{"formula": "(100)-oriented hafnium germanate surface", "sg": "No. 113", "case": "film thickness 9.2 Å", "xc": "HSE06", "electron affinity (EA) [eV]": 3.60}
{"formula": "(100)-oriented t-sodium thioantimonate surface", "case": "film thickness 10.6 Å", "xc": "LDA", "electron affinity (EA) [eV]": 4.16}
{"formula": "(100)-oriented CaCu2GeS4 surface", "sg": "No. 121", "case": "film thickness 8.7 Å", "xc": "HSE06", "electron affinity (EA) [eV]": 3.58}
{"formula": "(100)-oriented KLiZnTe2 surface", "sg": "No. 119", "case": "film thickness 4.3 Å", "xc": "PBEsol", "electron affinity (EA) [eV]": 2.70}
{"formula": "(100)-oriented AlB5N6 surface", "sg": "No. 5", "case": "film thickness 4.0 Å", "xc": "HISS", "electron affinity (EA) [eV]": 5.71}
{"formula": "(010)-oriented Pb4SnSe4Te surface", "sg": "No. 8", "case": "film thickness 6.5 Å", "xc": "HSE12s", "electron affinity (EA) [eV]": 3.89}
{"formula": "(100)-oriented Sn2Te5 surface", "sg": "No. 12", "case": "film thickness 5.8 Å", "xc": "HISS", "electron affinity (EA) [eV]": 3.44}
{"formula": "(010)-oriented Ca3Zn2As4 surface", "sg": "No. 12", "case": "film thickness 6.2 Å", "xc": "r2SCAN", "electron affinity (EA) [eV]": 3.51}
{"formula": "Ba2GaSnAs", "sg": "P21/m", "case": "(100) surface, 7.5 Å film", "xc": "HSE06", "electron affinity (EA) [eV]": 2.85}
{"formula": "ScInS2", "case": "(11-20) film, about 7 Å thick (on the ordered crystal's own axes), with Te for the outermost S", "xc": "PBEsol", "electron affinity (EA) [eV]": 3.97}
{"formula": "(010)-oriented LaO2 surface", "sg": "No. 38", "case": "film thickness 3.7 Å", "xc": "LDA", "electron affinity (EA) [eV]": 1.44}
{"formula": "SrCo4Ge6", "case": "(001) slab, roughly 8 angstroms thick, using the ordered phase's crystallographic axes, outermost germanium atoms replaced by silicon", "xc": "r2SCAN", "electron affinity (EA) [eV]": 4.24}
{"formula": "CsHO", "sg": "Pnma", "case": "(100) surface, 8.8 Å film", "xc": "r2SCAN", "electron affinity (EA) [eV]": 0.42}
{"formula": "LiLuTe2", "sg": "P-3m1", "case": "(11-20) surface, 8.4 Å film", "xc": "LDA", "electron affinity (EA) [eV]": 3.89}
{"formula": "Ag2AlF5", "case": "(010) slab, roughly 14 angstroms thick, using the ordered phase's crystallographic axes, outermost fluorine atoms replaced by bromine", "xc": "HSE06", "electron affinity (EA) [eV]": 5.46}
{"formula": "SnAt2", "case": "two-dimensional crystal", "xc": "PBEsol", "electron affinity (EA) [eV]": 3.93}
{"formula": "(100)-oriented Rb3AuSn4 surface", "sg": "No. 59", "case": "film thickness 7.1 Å", "xc": "PBEsol", "electron affinity (EA) [eV]": 2.10}
{"formula": "(110)-oriented TlAuI6 surface", "sg": "No. 12", "case": "film thickness 12.9 Å", "xc": "r2SCAN", "electron affinity (EA) [eV]": 4.96}
{"formula": "(001)-oriented lithium monoarsenide surface", "sg": "No. 14", "case": "film thickness 9.4 Å", "xc": "HSE06", "electron affinity (EA) [eV]": 2.79}
{"formula": "germanium monosulfide", "sg": "No. 156", "case": "two-dimensional crystal, 1L", "experiment": "GeS (Pnma): electron affinity 4.11 eV (photoemission ionisation energy minus band gap)", "xc": "HSEsol", "remark": "doubtful", "electron affinity (EA) [eV]": 3.94}
{"formula": "ordered BiSbS0.5Te2.5", "case": "neutral Va_Te (site 3 of 5) in a sheet, supercell of 20 atoms", "xc": "r2SCAN+D3(BJ)", "remark": "doubtful", "electron affinity (EA) [eV]": 4.44}
{"formula": "Ca2PF", "sg": "Pmmn", "case": "(010) surface, 10.6 Å film", "xc": "MGGAC", "electron affinity (EA) [eV]": 1.72}
{"formula": "(010)-oriented AgBi2O3F surface", "sg": "No. 11", "case": "film thickness 7.1 Å", "xc": "LDA", "electron affinity (EA) [eV]": 3.05}
{"formula": "(11-20)-oriented CsPrS2 surface", "sg": "No. 166", "case": "film thickness 4.2 Å", "xc": "TASK", "electron affinity (EA) [eV]": 2.45}
{"formula": "ordered Hg0.5Zn0.5S", "case": "(100) slab, roughly 10 angstroms thick, using the ordered phase's crystallographic axes, outermost sulfur atoms replaced by tellurium", "xc": "PBEsol", "electron affinity (EA) [eV]": 4.13}
{"formula": "(010)-oriented WTiO4 surface", "sg": "No. 18", "case": "film thickness 9.9 Å", "xc": "HSE06", "electron affinity (EA) [eV]": 4.29}
{"formula": "(11-20)-oriented InAl2P2Sb surface", "sg": "No. 156", "case": "film thickness 4.1 Å", "xc": "PBEsol", "electron affinity (EA) [eV]": 3.77}
{"formula": "KBiSe2", "sg": "R3m", "case": "(11-20) surface, 8.4 Å film", "xc": "PBEsol+D3(BJ)", "electron affinity (EA) [eV]": 2.68}
{"formula": "(11-20)-oriented ordered Sn0.25Ge0.75Se0.75Te0.25 surface", "sg": "No. 160", "case": "film thickness 10.1 Å", "xc": "HSE06", "electron affinity (EA) [eV]": 3.98}
{"formula": "(100)-oriented Mg2ZnS2Se surface", "sg": "No. 36", "case": "film thickness 6.0 Å", "xc": "HISS", "electron affinity (EA) [eV]": 2.49}
{"formula": "Cs3K2AuAs2", "case": "(11-20) slab, thickness: approx. 9 Å, indexing: ordered cell", "xc": "rev-vdW-DF2", "electron affinity (EA) [eV]": 2.56}
{"formula": "calcium peroxide", "case": "(001) slab, thickness ≈ 14 Å", "xc": "PBEsol", "electron affinity (EA) [eV]": 2.08}